Computed values

* MnI2 (manganese(II) iodide) (P-3m1): HSE06+D3 V/N 31.9 A^3/atom
* LiFe5Pd2N2 (I4/mmm): DFT-r2SCAN V/N 11.4 A^3/atom
* SrLaMnO4 (I4mm): r²SCAN+U+rVV10 V/N 13.4 A^3/atom
* Co2Mn3F10 (C2/m): r²SCAN+U V/N 12.4 A^3/atom
* YCuS2 (P212121): DFT-r2SCAN V/N 20.0 A^3/atom [measured: YCuS2 (Pnma): volume 21.06 Å³/atom (diffraction)]
* orthorhombic barium fluoride: r²SCAN+rVV10 V/N 17.5 A^3/atom [measured: BaF2 (Fm-3m): volume 19.86 Å³/atom (diffraction)]
* NaHfON (P3m1): DFT-r2SCAN V/N 12.7 A^3/atom
* TaNbO4Cl2 (P21/m): r²SCAN+rVV10 V/N 15.8 A^3/atom
* CoNiPt6 (Fm-3m): DFT-r2SCAN V/N 14.4 A^3/atom
* K4Ra2SnAs4 (Cmc21): r²SCAN+rVV10 V/N 35.9 A^3/atom
* CmB3C3 (Pm-3n): DFT-r2SCAN V/N 8.2 A^3/atom
* Li2MnO3 (Immm): DFT-r2SCAN V/N 8.0 A^3/atom [measured: Li2MnO3 (C2/m): volume 8.24 Å³/atom (diffraction)]
* FeVO4 (iron vanadate) (Cc): r²SCAN+U V/N 22.0 A^3/atom [measured: FeVO4 (Cmcm): volume 11.86 Å³/atom (diffraction)]
* LiScGe2O6 (Pmn21): DFT-r2SCAN V/N 9.3 A^3/atom
* CaPt(CN)2 (Imma): DFT-r2SCAN V/N 17.1 A^3/atom
* B4O5S (C2): DFT-PBE V/N 30.6 A^3/atom
* LiNiF3 (P1): r²SCAN+rVV10 V/N 9.7 A^3/atom
* ScAl3C3 (P63/mmc): DFT-r2SCAN V/N 11.6 A^3/atom [measured: volume 11.68 Å³/atom (diffraction)]
* TlFe2S2 (Cmmm): r²SCAN+rVV10 V/N 19.2 A^3/atom
* K2MgCr2O8·2H2O (P-1): r²SCAN+rVV10 V/N 11.9 A^3/atom [measured: volume 12.42 Å³/atom (diffraction)]
* BaZnSbF (P4/nmm): DFT-r2SCAN V/N 24.2 A^3/atom [measured: volume 24.08 Å³/atom (293 K, diffraction)]
* Na4LiAlO4 (C2/c): DFT-PBE V/N 13.1 A^3/atom
* CrAs2O7 (C2): DFT-r2SCAN V/N 11.9 A^3/atom
* CuSnF6 (P-1): DFT-r2SCAN V/N 13.1 A^3/atom [measured: volume 13.44 Å³/atom (diffraction)]